Sm2CN2O2 (P-3m1): calculated and measured properties

Lattice constant c
- calculated, DFT (PBEsol): 8.137 Å
- measured: 8.267 Å (powder X-ray diffraction)

Lattice constant a
- calculated, DFT (PBEsol): 3.793 Å
- measured: 3.828 Å (powder X-ray diffraction)